DFT results

Formula & Space group & System & Theory & Remark & Result & observed \\
\hline
Ge3Si7 & R3m & +1.6% biaxial strain in the (010) plane & HSEsol & - & calculated band gap 0.81 eV & Si0.70Ge0.30 (alloy, amorphous): optical gap 1.5 eV (film, hydrogenated (a-Si1-xGex:H)) \\
Cd1 S3 Zn2 & Imm2 & +0.5% biaxial strain in the (100) plane & Stillinger-Weber (force field) & - & volume 21.5 Å³/atom & - \\
Dy1 Fe4 Lu1 & F$\bar{4}$3m & +1.2% biaxial strain in the (001) plane & DFT-PBEsol & - & density 10.60 g/cm³; mean distance to the nearest neighbour 2.620 Å; shortest distance from Dy to its first shell of neighbours 2.891 Å; longest distance from Dy to its first shell of neighbours 3.056 Å; strain normal to the (001) plane -1.263 % & - \\
F3 Y1 & Fm$\bar{3}$m & - & DFT-PBE & - & electron effective mass 0.90 m_e & - \\
ThCr2Si2-type PrCo2Si2 & - & +1.6% biaxial strain in the (001) plane, other dimensions held & CHGNet 0.3.0 (machine-learned potential) & - & energy relative to the unstrained cell 7.015 meV/atom; mean in-plane stress, positive in tension 4.278 GPa & - \\
Ga2 Lu1 O6 Sc1 & P$\bar{3}$m1 & - & DFT-PBE & doubtful: it includes the strain energy of another functional's geometry & formation energy -2.79 eV/atom & - \\
Bi1 F12 Li2 P1 & P$\bar{1}$ & - & DFT-PBEsol & - & volume 12.1 Å³/atom & - \\
O6 Sc1 Y3 & Cmc2$_1$ & - & DFT (r2SCAN) & - & energy relative to the P3m1 structure -36.17 meV/atom & - \\
C1 Li1 & Immm & - & DFT-PBE & - & volume 11.8 Å³/atom & volume 11.99 Å³/atom (diffraction) \\
Ag1 Sb3 & Pm$\bar{3}$m & - & MACE-MPA-0 (machine-learned potential) & - & formation energy 0.25 eV/atom & - \\
Ga4 N3 P1 & P$\bar{4}$3m & at 5 GPa & SevenNet-l3i5+D3(BJ) (machine-learned potential) & - & volume 12.6 Å³/atom & - \\
N3 Sc2 Y1 & I4/mmm & +1.6% biaxial strain in the (001) plane & DFT (r2SCAN) & without LO-TO splitting & highest zone-center phonon 610 cm-1 & - \\
Al1 Ga3 P5 Sb1 & R3m & - & DFT-PBEsol & - & formation energy -0.21 eV/atom & - \\
hcp Tc & P63/mmc & - & DFT-PBE & - & volume 14.6 Å³/atom & volume 14.30 Å³/atom (diffraction) \\
Ba1 O8 Ti1 V2 & I$\bar{4}$m2 & at 1.5 GPa & DFT (LDA) & - & change in volume -1.156 % & - \\
Ba1 Ca3 & Fm$\bar{3}$m & - & MACE-MPA-0 (machine-learned potential) & - & shear modulus (Hill average) 6.18 GPa; Young's modulus (Hill average) 16.20 GPa; elastic constant C11 15.94 GPa; elastic constant C12 13.42 GPa; elastic constant C44 15.09 GPa; Poisson's ratio (Hill average) 0.311 & - \\
Cd4 Se1 Te3 & Cm & Cm order with 46% unlike pairs & PET-OMat-S (machine-learned potential) & - & energy relative to the Cm order with 42% unlike pairs -2.037 meV/atom & - \\
C2 Nb1 Ta1 & R$\bar{3}$m & - & PET-OMat-S (machine-learned potential) & without LO-TO splitting & highest zone-center phonon 654 cm-1 & - \\
Zn2SSe & P3m1 & - & DFT-PBE & without LO-TO splitting & highest zone-center phonon 285 cm-1 & - \\
Sn3Si3N8 & P-6 & - & PET-MAD-S 1.6+D3(BJ) (machine-learned potential) & - & formation energy -0.50 eV/atom & - \\
In2AlAsSb2 & Imm2 & -1.5% biaxial strain in the (001) plane & SevenNet-0 (machine-learned potential) & - & energy relative to the unstrained cell 2.316 meV/atom; mean in-plane stress, positive in tension -0.783 GPa & - \\
TaNb3N4 & C2/m & - & MACE-MPA-0 (machine-learned potential) & - & bulk modulus 274 GPa & - \\
S1 Se6 Te1 Zr4 & Pm & - & PBE+D3(BJ) & - & density 5.592 g/cm³; mean distance to the nearest neighbour 2.664 Å; lattice constant a 6.360 Å; lattice constant b 3.672 Å; lattice constant c 12.69 Å; β of the conventional cell 90.03 ° & - \\
C1 Ge3 Si8 & Cm & -1.5% uniaxial strain along [100] & DFT (r2SCAN) & - & lattice constant a 8.752 Å; lattice constant b 3.771 Å; lattice constant c 14.97 Å; density 3.192 g/cm³; mean distance to the nearest neighbour 2.219 Å; shortest distance from C to its first shell of neighbours 1.944 Å & - \\